Computed values

ordered Ba$_{0.5}$Sr$_{2.5}$SiO$_{5}$ (Fmm2), -3.6% biaxial strain in (001), no Poisson relaxation by HISS+SOC => theoretical bandgap 6.15 eV
InGa2Sb2P (Cmc21) by hybrid DFT (HSE06) => theoretical bandgap 0.45 eV
Pt1 Ta1 (Pmma), -2% strain applied along the [001] axis by hybrid DFT (HSE06) => theoretical bandgap 0.00 eV [experimental value: unstrained Pt1 Ta1 (phase not stated): band gap = 0 eV (a metal, no gap)]
ordered In$_{0.25}$Ga$_{0.75}$N (Pmm2) by hybrid DFT (HSE06) => theoretical bandgap 2.06 eV [experimental value: In0.25Ga0.75N (alloy, P63mc): band gap = 2.55 eV (film, 105 nm, 295 K, optical transmission)]
As3 In4 N1 (R3m), (0001) in-plane biaxial strain of -1.6% by DFT (r2SCAN) => theoretical bandgap 0.00 eV
Li2RhSb (F-43m) by hybrid DFT (HSE06) => theoretical bandgap 0.00 eV
Ba2 F2 Fe2 O1 Se2 (I4/mmm) by DFT (r2SCAN) => theoretical bandgap 0.00 eV
B2 Hf1 Pb1 Se6 (R-3) by DFT (r2SCAN) => theoretical bandgap 1.40 eV
211 MAX phase Ta$_{2}$AlC, (11-20) in-plane biaxial strain of -1% by MS-PBEl => theoretical bandgap 0.00 eV [experimental value: unstrained Ta2AlC (211 MAX phase, P63/mmc): band gap = 0 eV (a metal, no gap)]
Ti3SO5 (P31m) by DD-PBE0 => theoretical bandgap 3.57 eV
Se1 Sn1 Te3 Ti1 (P3m1) by PBEsol+DMFT => theoretical bandgap 0.00 eV
I3 P1 Zn3 (Pm), [100] axis strained by -3.6%, remaining dimensions unchanged by hybrid DFT (HSE06) => theoretical bandgap 3.03 eV
Al1 B4 N5 (Imm2) by MN15 => theoretical bandgap 6.39 eV
Ti8NbVCo2 (I4/mmm), +2% biaxial strain in the (001) plane by HSEsol+SOC => theoretical bandgap 0.00 eV
Ba1 Mg2 S2 Se1 (Immm), -3% strain applied along the [001] axis by HISS => theoretical bandgap 3.05 eV
K4H3F (I4/mmm), at 1.5 GPa by DFT (r2SCAN) => theoretical bandgap 4.14 eV